{"formula": "SbAsO4", "sg": "I41md", "case": "on the lattice of RuAsO4", "xc": "vdW-DF-C09", "calculated smallest direct gap [eV]": 1.661}
{"formula": "ordered Ge0.625Si0.375", "sg": "R3m, no. 160", "case": "-1.2% strain applied along the [11-20] axis", "xc": "HSE06", "calculated smallest direct gap [eV]": 1.344, "elastic strain energy [meV/atom]": 1.547, "uniaxial tensile stress (negative in compression) [GPa]": -1.910}
{"formula": "Cu2TiTe3", "sg": "Imm2, no. 44", "xc": "HSE06", "calculated smallest direct gap [eV]": 1.179}
{"formula": "Pb5ZnSe2Te4", "sg": "P3m1, no. 156", "xc": "r²SCAN0", "calculated smallest direct gap [eV]": 2.232}
{"formula": "ordered Hg0.5Zn0.5O", "sg": "I-42d, no. 122", "case": "with the lattice vectors of CdZnO2", "xc": "HSE06", "calculated smallest direct gap [eV]": 0.299}
{"formula": "NiAs-type MgTe", "case": "ε_biax = -3% in the (11-20) plane", "xc": "PBEsol", "calculated smallest direct gap [eV]": 1.845, "lab value": "unstrained MgTe (F-43m): band gap 3.5 eV (quoted in the Experimental column of Table 1)"}
{"formula": "SrAgP", "sg": "P6_3/mmc, no. 194", "case": "with the lattice vectors of BaAgP", "xc": "HSE06", "calculated smallest direct gap [eV]": 0.424}
{"formula": "chalcopyrite CuGaTe2", "case": "+3% strain applied along the [110] axis", "xc": "DD-PBE0", "calculated smallest direct gap [eV]": 0.788, "lab value": "unstrained CuGaTe2 (I-42d): band gap 1.24 eV (at about 300 K)"}
{"formula": "BaGeO3", "sg": "R-3, no. 148", "case": "(11-20)-plane biaxial strain: +1%, cell clamped out of plane", "xc": "LDA", "calculated smallest direct gap [eV]": 3.435}
{"formula": "rhombohedral BaTiO3", "sg": "R3m", "case": "at 8 GPa", "xc": "GW (G0W0@PBE)", "calculated smallest direct gap [eV]": 3.377, "lab value": "BaTiO3 (tetragonal, P4mm) at ambient pressure: smallest direct gap 3.13 eV (single crystal, 298 K, from k^2 extrapolation, optical absorption edge)"}
{"formula": "ordered PbSe0.5Te0.5", "sg": "P-3m1, no. 164", "xc": "SG4", "calculated smallest direct gap [eV]": 0.864, "lab value": "PbSe0.5Te0.5 (alloy, Fm-3m): band gap 0.3 eV (300 K, optical gap)"}
{"formula": "Cs2KZrOH5", "sg": "I4mm, no. 107", "xc": "DD-RSH-CAM+SOC", "calculated smallest direct gap [eV]": 5.355}
{"formula": "CsZnAs", "sg": "P-6m2, no. 187", "xc": "PBEsol", "calculated smallest direct gap [eV]": 0.448}
{"formula": "Li2CdSiSe2STe", "sg": "Cm", "case": "+0.8% biaxial strain in the (001) plane", "xc": "HSE06", "calculated smallest direct gap [eV]": 2.710}
{"formula": "wulfenite (PbMoO4)", "sg": "I4_1/a, no. 88", "case": "P = 12 GPa", "xc": "HSE06", "calculated smallest direct gap [eV]": 3.096}
{"formula": "Ba2AuBi", "sg": "Fm-3m, no. 225", "xc": "M06-HF", "calculated smallest direct gap [eV]": 5.388}
{"formula": "ordered Mg0.2Zn0.8Se0.2Te0.8", "sg": "Imm2, no. 44", "xc": "DD-r²SCANH+SOC", "calculated smallest direct gap [eV]": 2.462}
{"formula": "CuAlSnS4", "sg": "I-4, no. 82", "xc": "HISS", "calculated smallest direct gap [eV]": 3.128, "hole effective mass (harmonic mean over directions) [m_e]": 0.627}
{"formula": "half-Heusler YNiBi", "case": "P = 2 GPa", "xc": "HSE06", "remark": "doubtful: the run may have ended in a false, metastable or unconverged electronic or spin state", "calculated smallest direct gap [eV]": 1.419}
{"formula": "Cs2NaScH6", "sg": "Fm-3m, no. 225", "xc": "HSE06", "calculated smallest direct gap [eV]": 4.222, "hole effective mass (harmonic mean over directions) [m_e]": 1.645}
{"formula": "Sc2InN3", "sg": "P-3m1, no. 164", "case": "uniaxial ε_[0001] = +1%, ε_⊥ = 0", "xc": "evGW0@PBEsol", "calculated smallest direct gap [eV]": 3.400}
{"formula": "CsK2Br3", "sg": "I4/mmm, no. 139", "xc": "HSE06", "calculated smallest direct gap [eV]": 5.411}
{"formula": "ordered Cd0.2Zn0.8Se0.4Te0.6", "sg": "R3m, no. 160", "xc": "HSE06", "calculated smallest direct gap [eV]": 1.511, "hole effective mass (harmonic mean over directions) [m_e]": 0.259}
{"formula": "ordered In0.2Al0.8P", "sg": "R3m, no. 160", "case": "ε_biax = +1% in the (0001) plane", "xc": "HSE06", "calculated smallest direct gap [eV]": 2.740}
{"formula": "Cu2CdTiS4", "sg": "I-42m, no. 121", "xc": "N12", "calculated smallest direct gap [eV]": 0.956}
{"formula": "Na2SnF6", "sg": "P-31m", "case": "on the lattice of Na2TiF6", "xc": "HSE06", "calculated smallest direct gap [eV]": 7.921}
{"formula": "CsInS2", "sg": "C2/c, no. 15", "xc": "GW (G0W0@HSE06)", "calculated smallest direct gap [eV]": 4.417}
{"formula": "Bi4O7", "sg": "P-1, no. 2", "case": "ε_biax = -1% in the (001) plane", "xc": "HSE06", "calculated smallest direct gap [eV]": 2.324, "lab value": "unstrained Bi4O7 (P-1): band gap 1.82 eV (powder, UV-vis diffuse reflectance)"}
{"formula": "1T-HfS2", "sg": "P-3m1, no. 164", "xc": "MS0", "calculated smallest direct gap [eV]": 2.197}
{"formula": "CaS3", "sg": "Aea2, no. 41", "case": "ε_biax = -2.25% in the (001) plane", "xc": "HSE06", "calculated smallest direct gap [eV]": 1.965}
{"formula": "NaTe", "sg": "P-1, no. 2", "xc": "PBEsol", "calculated smallest direct gap [eV]": 0.587}
{"formula": "Ca2AlTaO6", "sg": "Fm-3m, no. 225", "xc": "r²SCAN+D3(BJ)", "calculated smallest direct gap [eV]": 4.162}